{"compound": "NbAu6Ag", "space_group": "C2/m", "method": "SevenNet-l3i5 (machine-learned potential)", "formation energy [eV per atom]": -0.05}
{"compound": "radium bismuth oxide RaBi2O6", "space_group": "P-31m", "method": "GGA-PBEsol", "static dielectric constant": 12.1}
{"compound": "platinum nickel silicide Pt2NiSi3", "space_group": "R3m", "method": "GGA-PBEsol", "density of states within about 0.2 eV of the Fermi level [states/eV per atom]": 0.394}
{"compound": "Au2HgSiSSe3", "space_group": "Cm", "method": "PET-MAD-S 1.6 (machine-learned potential)", "bulk modulus [GPa]": 23}
{"compound": "iron cobalt silicide FeCoSi", "space_group": "P6_3/mmc", "method": "DFT-LDA", "magnetic moment [μB per atom]": 0.59}
{"compound": "CuGaOS", "space_group": "P21/c", "method": "HSE", "calculated band gap [eV]": 1.43}
{"compound": "intermetallic Ta8V", "space_group": "I4/mmm", "method": "PET-OMat-S (machine-learned potential)", "bulk modulus [GPa]": 186}
{"compound": "intermetallic IrPt5Cu4", "space_group": "P4/mmm", "method": "DFT-LDA", "density of states within about 0.2 eV of the Fermi level [states/eV per atom]": 1.067}
{"compound": "cesium nickel oxide CsNiO2", "space_group": "Cmcm", "system": "collinear AFM, moments changing sign from one (001) plane to the next", "method": "GGA-PBEsol", "magnetic moment [μB per atom]": 0.00}
{"compound": "ordered Zr0.75Ti0.25O2", "space_group": "P-43m", "method": "r2SCAN-L", "formation energy [eV per atom]": -3.53}
{"compound": "barium calcium tantalum oxide Ba2CaTaO6", "space_group": "C2/m", "system": "(001)-plane biaxial strain: +0.5%", "method": "MS1", "density of states within about 0.2 eV of the Fermi level [states/eV per atom]": 0.933, "energy relative to the unstrained cell [meV/atom]": 0.301, "mean in-plane stress, positive in tension [GPa]": 0.809}
{"compound": "GaBN2", "space_group": "P3m1", "system": "+2% biaxial strain in the (0001) plane", "method": "WC", "hole mass (harmonic mean over directions) [m_e]": 0.683}
{"compound": "cesium iridium sulfide Cs4IrS4", "space_group": "C2/m", "system": "[100] axis strained uniaxially by +3%", "method": "r²SCAN", "remark": "not the ground state", "largest spin moment on one atom [μB]": 1.382, "energy relative to the unstrained cell [meV/atom]": 1.418, "uniaxial stress, positive in tension [GPa]": 0.419}
{"compound": "intermetallic FeCoAl2", "space_group": "P4/mmm", "method": "RPA@PBEsol", "remark": "doubtful: it includes the strain energy of another functional's geometry", "formation energy [eV per atom]": -0.38}
{"compound": "Ba3RhC3N3", "space_group": "P6_3/m", "system": "[11-20] axis strained uniaxially by -0.8%", "method": "PET-OMat-S (machine-learned potential)", "energy relative to the unstrained cell [meV/atom]": 0.219, "uniaxial stress, positive in tension [GPa]": -0.475}
{"compound": "Ta2Mo5Co", "space_group": "Pmmm", "method": "GGA-PBEsol", "density of states within about 0.2 eV of the Fermi level [states/eV per atom]": 0.645, "spin polarisation near the Fermi level [%]": -5.10, "shear modulus (Hill average) [GPa]": 106.5, "Young's modulus (Hill average) [GPa]": 280.3, "largest spin moment on one atom [μB]": 1.190, "Poisson's ratio (Hill average)": 0.317}
{"compound": "C4Cl3CoO4Pb", "space_group": "R3", "method": "HSE06+D3(BJ)", "calculated smallest direct gap [eV]": 3.507, "shear modulus (Hill average) [GPa]": 3.90, "Young's modulus (Hill average) [GPa]": 10.13, "elastic constant C11 [GPa]": 13.80, "elastic constant C12 [GPa]": 6.54, "elastic constant C13 [GPa]": 3.92}
{"compound": "Heusler LuNi2Sn", "space_group": "Fm-3m", "experiment": "volume = 15.97 Å³/atom (diffraction)", "method": "rSCAN", "volume [Å³ per atom]": 16.0}
{"compound": "HgAsSb", "space_group": "P3m1", "system": "(0001)-plane biaxial strain: +1%", "method": "HSE", "calculated band gap [eV]": 0.00}
{"compound": "intermetallic Sc3Pd2Sn4", "space_group": "P-6", "method": "r²SCAN", "density [g/cm³]": 7.143, "mean distance to the nearest neighbour [Å]": 2.790, "lattice constant a [Å]": 7.307, "lattice constant c [Å]": 4.135, "mean distance from the Sn site to its first shell of neighbours [Å]": 2.893}
{"compound": "molybdenum arsenide MoAs2", "space_group": "Cmc2_1", "system": "ε_biax = +2% in the (001) plane, all other strains zero", "experiment": "unstrained MoAs2 (C2/m): band gap = 0 eV (a metal, no gap)", "method": "HSE", "calculated band gap [eV]": 0.00}
{"compound": "tin sulfide SnS2", "space_group": "P-6m2", "system": "in the unit cell of MoS2", "method": "r2SCAN+D3(BJ)", "density of states within about 0.2 eV of the Fermi level [states/eV per atom]": 0.332, "mean Fermi velocity [10⁵ m/s]": 3.884}
{"compound": "intermetallic La2Y4Li5Ag", "space_group": "I4/mmm", "method": "r²SCAN", "formation energy [eV per atom]": 0.04}
{"compound": "intermetallic CuAuAgSn2", "space_group": "P3m1", "method": "HSE", "remark": "without LO-TO splitting", "highest zone-center phonon [cm⁻¹]": 180}
{"compound": "C7H5NO5", "space_group": "P-1", "system": "+1.5% biaxial strain in the (001) plane", "method": "r2SCAN+D3(BJ)", "remark": "doubtful", "electron effective mass [electron masses]": 3.61}
{"compound": "indium thallium aluminum antimonide In3TlAl2Sb6", "space_group": "Pmm2", "method": "r²SCAN", "volume [Å³ per atom]": 33.5}
{"compound": "Nb3B4", "space_group": "Immm", "system": "+0.8% biaxial strain in the (010) plane", "experiment": "unstrained Nb3B4 (Immm): volume = 10.97 Å³/atom (diffraction)", "method": "PET-MAD-S 1.6 (machine-learned potential)", "volume [Å³ per atom]": 10.6}
{"compound": "HfPd2In", "space_group": "P4/mmm", "experiment": "HfPd2In (Heusler, Fm-3m): Debye temperature = 243 K (ceramic, calorimetric, specific heat)", "method": "GGA-PBEsol", "elastic Debye temperature [K]": 231.2}
{"compound": "Mg2Cd2ZnS5", "space_group": "R3m", "method": "SCAN+rVV10", "remark": "doubtful", "hole mass (harmonic mean over directions) [m_e]": 0.838}
{"compound": "intermetallic Mg2AgAu3Cd10", "space_group": "Cm", "method": "HSE", "density of states within about 0.4 eV of the Fermi level [states/eV per atom]": 0.252}
{"compound": "NaBa2O6Br", "space_group": "Fm-3m", "method": "MACE-MPA-0 (machine-learned potential)", "longitudinal speed of sound in a polycrystal [km/s]": 4.732, "transverse speed of sound in a polycrystal [km/s]": 2.681, "elastic Debye temperature [K]": 365.9}
{"compound": "intermetallic TiNb2Ru4Al", "space_group": "R-3m", "system": "(0001)-plane biaxial strain: -1%", "method": "r²SCAN", "lattice constant a [Å]": 4.324, "lattice constant c [Å]": 21.72, "density [g/cm³]": 9.418, "mean distance to the nearest neighbour [Å]": 2.650, "shortest distance from Al to its first shell of neighbours [Å]": 2.656, "longest distance from Al to its first shell of neighbours [Å]": 2.714}